Crystal & Symmetry & measured & Theory & Volume per atom [Å^3/atom] \\
\hline
monoclinic KSi2P3 & C2/c & volume = 22.44 Å³/atom (296 K, diffraction) & LDA & 21.5 \\